[HSE06] Ac₂O₃ (P3̄m1, #164), N at the O position (6-fold site), 1 in 27: unit-cell parameter a = 4.082 Å, unit cell dimension c = 6.335 Å, average bond length at the dopant site (6 nearest neighbors) = 2.848 Å, relative variation of the volume per atom = 0.478 %
[HSE06] La2WO6 (P21/c): unit-cell parameter a = 5.638 Å, length of lattice vector b = 6.109 Å, unit cell dimension c = 9.480 Å, conventional unit cell angle β = 121.0 degrees
[r2SCAN] Cr₂Ir (Fd3̄m, #227): unit-cell parameter a = 6.631 Å
[r²SCAN+D3(BJ)] PtS₂SnTe₂ (P3m1, #156): unit-cell parameter a = 3.833 Å, unit cell dimension c = 11.92 Å
[HSE06] K3TaSeTe3 (R3m): unit-cell parameter a = 12.29 Å, unit cell dimension c = 7.102 Å
[r2SCAN] Al8P3As2Sb3 (Cm), S substituting for As (site 1 of 2), 1 in 4: unit-cell parameter a = 26.60 Å, length of lattice vector b = 4.099 Å, unit cell dimension c = 7.080 Å, average bond length at the dopant site (4 nearest neighbors) = 2.483 Å, relative variation of the volume per atom = -0.881 %
[r2SCAN] Au₃Sb₂ (R3̄m, #166): unit-cell parameter a = 3.994 Å, unit cell dimension c = 24.38 Å
[r2SCAN] Dion–Jacobson Ba₂CsNb₃O₁₀: unit-cell parameter a = 3.977 Å, unit cell dimension c = 15.76 Å [lab value: a = 3.977 Å (neutron powder diffraction)]
[r2SCAN] WPbO4 (P213), Te substituting for W, 1 in 4: unit-cell parameter a = 7.394 Å, average bond length at the dopant site (4 nearest neighbors) = 1.824 Å, relative variation of the volume per atom = 0.458 %
[r2SCAN] Al₃Pt₂ (P3̄m1, #164), Nb at the Al position (6-fold site), 1 in 18: unit-cell parameter a = 4.251 Å, unit cell dimension c = 5.175 Å, average bond length at the dopant site (6 nearest neighbors) = 2.633 Å, relative variation of the volume per atom = 1.654 %
[r2SCAN] Al₂Ga₂La (I4/mmm, #139): unit-cell parameter a = 4.266 Å, unit cell dimension c = 11.14 Å [lab value: a = 4.276, c = 11.16 Å (BaAl4 type, approximate composition, end of homogeneity range)]
[r2SCAN] HgMg₃Se₄ (P4̄3m, #215), Tl at the Hg position, 1 in 4: unit-cell parameter a = 6.033 Å, average bond length at the dopant site (4 nearest neighbors) = 2.852 Å, relative variation of the volume per atom = 1.493 %
[r2SCAN] RuPtP (F-43m): unit-cell parameter a = 5.571 Å, density = 12.57 g/cm³, mean nearest-neighbor separation = 2.412 Å, smallest interatomic separation = 2.412 Å
[HSE06] BeCdZnTe3 (P3m1): unit-cell parameter a = 4.307 Å, unit cell dimension c = 10.72 Å
[r2SCAN] Au₃Se₄V (P4̄3m, #215), Sb at the Se position, 1 in 16: unit-cell parameter a = 6.030 Å, average bond length at the dopant site (4 nearest neighbors) = 2.661 Å, relative variation of the volume per atom = 0.829 %
[r2SCAN] Al₃CrLa₂ (P6₃/mmc, #194), W at the Cr position, 1 in 6: unit-cell parameter a = 5.816 Å, unit cell dimension c = 9.193 Å, average bond length at the dopant site (6 nearest neighbors) = 2.792 Å, relative variation of the volume per atom = -0.398 %
[HSE06+D3] GeSSe₃Sn (P2₁/m, #11): unit-cell parameter a = 6.300 Å, length of lattice vector b = 3.658 Å, unit cell dimension c = 12.63 Å, density = 5.250 g/cm³, mean nearest-neighbor separation = 2.528 Å, conventional unit cell angle β = 90.15 degrees
[r2SCAN] SiBiTe3, Sn substituting for Bi in a sheet, 1 in 6: unit-cell parameter a = 7.310 Å, z_max − z_min of the atomic positions = 3.998 Å, average bond length at the dopant site (6 nearest neighbors) = 3.116 Å, relative change in area per atom = -0.696 %
[PBEsol] IrLaYZn (F4̄3m, #216), Ba at the La position, 1 in 8: unit-cell parameter a = 7.074 Å, average bond length at the dopant site (8 nearest neighbors) = 3.175 Å, relative variation of the volume per atom = 0.807 %
[PBEsol] weissbergite (S₂SbTl) (P1̄, #2), As at the S position (site 4 of 4), 1 in 16: unit-cell parameter a = 5.996 Å, length of lattice vector b = 6.598 Å, unit cell dimension c = 11.67 Å, average distance from the impurity site to its closest neighbour = 2.684 Å, relative variation of the volume per atom = -0.548 %
[PBEsol] Cl₁₀K₄ORu₂ (I4/mmm, #139): unit-cell parameter a = 7.107 Å, unit cell dimension c = 16.88 Å [lab value: a = 7.1, c = 16.95 Å (tetragonal, single crystal, X-ray diffraction)]
[r2SCAN] CaMgAl4 (F-43m): unit-cell parameter a = 7.815 Å
[r2SCAN] L12 Pd3Sn (Pm-3m), Sb substituting for Pd, 1 in 24: unit-cell parameter a = 4.028 Å, average bond length at the dopant site (12 nearest neighbors) = 2.884 Å, relative variation of the volume per atom = 1.874 %
[r2SCAN] RhCuSe4 (P2/m), Fe substituting for Cu, 1 in 4: unit-cell parameter a = 4.986 Å, length of lattice vector b = 3.634 Å, unit cell dimension c = 6.846 Å, average bond length at the dopant site (4 nearest neighbors) = 2.420 Å, relative variation of the volume per atom = -0.153 %
[r²SCAN+rVV10] F₇PbSb (P1̄, #2), Sn at the Pb position, 1 in 4: unit-cell parameter a = 4.702 Å, length of lattice vector b = 7.348 Å, unit cell dimension c = 7.540 Å, average distance from the impurity site to its closest neighbour = 2.097 Å, relative variation of the volume per atom = 0.177 %
[r2SCAN] antiperovskite CCo₃Mg: unit-cell parameter a = 3.754 Å [lab value: a = 3.802 Å (powder X-ray diffraction)]
[r2SCAN] face-centered cubic Ag, Pt at a substitutional site, 12.5% Pt: unit-cell parameter a = 4.076 Å, average bond length at the dopant site (12 nearest neighbors) = 2.882 Å, relative variation of the volume per atom = -2.135 %
[PBEsol] BaCuSr₂, (112̄0)-oriented film, about 9 Å thick (on the ordered crystal's own axes): unit-cell parameter a = 7.526 Å, length of lattice vector b = 10.96 Å, mean nearest-neighbor separation = 3.307 Å, z_max − z_min of the atomic positions = 6.771 Å
[r2SCAN] IrMgRuTa (F4̄3m, #216): unit-cell parameter a = 6.234 Å, density = 13.66 g/cm³, mean nearest-neighbor separation = 2.700 Å, smallest interatomic separation = 2.700 Å
[r2SCAN] Hf₂PdSi₂ (Immm, #71): unit-cell parameter a = 3.792 Å, length of lattice vector b = 5.371 Å, unit cell dimension c = 8.089 Å, density = 10.47 g/cm³, mean nearest-neighbor separation = 2.534 Å, smallest interatomic separation = 2.349 Å
[r2SCAN] As₃GeIr₄La₂ (P4̄m2, #115), Ga at the Ge position, 1 in 4: unit-cell parameter a = 4.273 Å, unit cell dimension c = 10.19 Å, average bond length at the dopant site (4 nearest neighbors) = 2.503 Å, relative variation of the volume per atom = -0.082 %
[r2SCAN] Ge₆TaV₂ (C222, #21): unit-cell parameter a = 4.870 Å, length of lattice vector b = 8.377 Å, unit cell dimension c = 6.623 Å, density = 8.833 g/cm³, mean nearest-neighbor separation = 2.590 Å, smallest interatomic separation = 2.567 Å